First-principles data

When RuSe2 (space group Pnnm) is calculated with DFT (PBE), the volume is 19 Å3/atom. When RuSe2 (Pa-3) is measured, the volume is 17.41 Å³/atom (diffraction). We ran DFT (PBEsol) on tetragonal Ga₃P₂As (space group P-4m2, no. 115) (uniaxial strain ∥ [100]: +0.75%) and found that its volume is 21 Å3/atom. We ran DFT (PBEsol) on cubic AlTlO₂ (space group Fd-3m, no. 227) and found that its volume is 16 Å3/atom. In the lab, AlTlO2 (R-3m) shows a volume of 14.90 Å³/atom (diffraction). We ran r2SCAN meta-GGA on rhombohedral PbCdPt₃Ca₃ (space group R-3m, no. 166) (remark: doubtful: it relaxed to a cell whose proportions differ from the given one's by over 8%) and found that its volume is 24 Å3/atom. We ran PET-OMat-S (machine-learned potential) on trigonal SiC (space group P3m1, no. 156) (-1.5% (0001) biaxial strain) and found that its volume is 10 Å3/atom. In the lab, unstrained SiC (R3m) shows a volume of 10.36 Å³/atom (diffraction). We ran DFT (PBE) on orthorhombic Al₄CuRh (space group Cmmm, no. 65) and found that its volume is 17 Å3/atom. We ran DFT (PBE) on hexagonal Ti₂P (space group P-62m, no. 189) and found that its volume is 15 Å3/atom. When hexagonal ZrN (space group P6₃/mmc, no. 194) is calculated with DFT-LDA, the volume is 12 Å3/atom. Experiment gives ZrN (Fm-3m) a volume of 11.99 Å³/atom (diffraction). We ran PBE+U on cubic RhIr₆Gd₄Ge₆ (space group Im-3m, no. 229) and found that its volume is 18 Å3/atom. When monoclinic NbLaBa₂O₆ (space group C2/m, no. 12) (-1.2% (001) biaxial strain) is calculated with DFT (PBEsol), the volume is 16 Å3/atom. In the lab, unstrained NbLaBa2O6 (C2/m) shows a volume of 15.61 Å³/atom (300 K, diffraction). We ran DFT (PBEsol) on Sr2SnTiO6 (space group Pmm2) and found that its volume is 13 Å3/atom. When orthorhombic Zr₂CaPbO₆ (space group Cmmm, no. 65) is calculated with DFT (PBE), the volume is 14 Å3/atom.